DFT results

Calculations on InHf4ZnC2 [P-6m2] with r2SCAN+D3(BJ)-ATM yield a formation energy of -0.7 eV/atom.

Calculations on Sn3S2Se4 [P-3m1] with r2SCAN+rVV10 yield a volume of 25 Å³/atom.

With GAM, we obtain for Cs2Ge2O3 [R-3m] (on the lattice of Cs2Sn2O3) a theoretical smallest direct gap of 0.353 eV.

With PET-OMAD-S (machine-learned potential), we obtain for AuBaSi [Pmma] a shear modulus (Hill average) of 25.68 GPa, a Young's modulus (Hill average) of 66.86 GPa, a Poisson's ratio (Hill average) of 0.302, a longitudinal speed of sound in a polycrystal of 3.436 km/s, a transverse speed of sound in a polycrystal of 1.831 km/s and an elastic Debye temperature of 205.1 K.

Calculations on CdSc2O4 [P-42m] with HSE yield a theoretical band gap of 4.2 eV.

With LDA, we obtain for Ag5F4Br [I4/m] a volume of 15 Å³/atom.

With r²SCAN, we obtain for Rb2HfI6 [R-3] (remark: doubtful: it includes the strain energy of another functional's geometry) a formation energy of -1.6 eV/atom.

Calculations on FeLaBaO4 [I4mm] with MACE-MPA-0 (machine-learned potential) (remark: without LO-TO splitting) yield a highest zone-center phonon frequency of 519 cm-1.

Calculations on Fr2CuCl5 [P4/mmm] with HSE yield a density of states within about 0.2 eV of the Fermi level of 0.312 states/eV per atom, a spin polarisation near the Fermi level of 65.27 % and a largest spin moment on one atom of 0.556 μB.

With HSE, we obtain for Ga4AuRu2 [I4/mmm] a formation energy of -0.3 eV/atom.

With SevenNet-0 (machine-learned potential), we obtain for mercuric telluride [P42/mnm] (+0.5% biaxial strain in the (001) plane) (remark: without LO-TO splitting) a highest zone-center phonon frequency of 125 cm-1. Experiment gives HgTe (zinc blende, F-43m) a highest zone-centre phonon of 116 cm⁻¹ (film, 1.5 K, resonant Raman scattering).

With GGA-PBEsol, we obtain for antifluorite disodium selenide [Fm-3m] a volume of 26 Å³/atom. Experimentally, Na2Se (Fm-3m) has a volume of 26.31 Å³/atom (diffraction).

Calculations on GaF3 [R-3c] with PET-OMAD-S (machine-learned potential) yield an elastic constant C44 of 62.35 GPa, a Poisson's ratio (Hill average) of 0.064, a longitudinal speed of sound in a polycrystal of 4.614 km/s, a transverse speed of sound in a polycrystal of 3.150 km/s and an elastic Debye temperature of 448.4 K.

Calculations on scandium orthoarsenate [Pbcn] with r²SCAN yield a formation energy of -2.4 eV/atom.

Calculations on Al2CuBa2 [R-3m] with r²SCAN yield a density of states within about 0.2 eV of the Fermi level of 0.844 states/eV per atom, a Drude plasma energy (mean over directions) of 3.319 eV, a Drude plasma energy (in the basal plane) of 3.704 eV, a Drude plasma energy (along c) of 2.367 eV, a resistivity times mean free path, ρλ (mean over directions) of 20.40 10⁻¹⁶ Ω m² and a resistivity times mean free path, ρλ (in the basal plane) of 17.34 10⁻¹⁶ Ω m².

With PBEsol+U, we obtain for layered lithium cobaltate [R-3m] (+1.2% uniaxial strain along [1-100]) a volume of 8 Å³/atom. As measured, unstrained LiCoO2 (R-3m) has a volume of 8.06 Å³/atom (diffraction).